* manganese dihydride (No. 136): DFT (r2SCAN) formation energy from the elements 0.0 eV/atom
* beta-bismuth tetratitanate: hybrid DFT (HSE06) calculated smallest direct band-gap energy Eg,dir 3.99 eV
* Nb₃Au₂ (No. 139): DFT (PBE) compression modulus 175 GPa
* CaZn₂Sb₂ (No. 164): DFT (r2SCAN) volume 25 A^3/atom; vs observed: volume 25.50 Å³/atom (diffraction)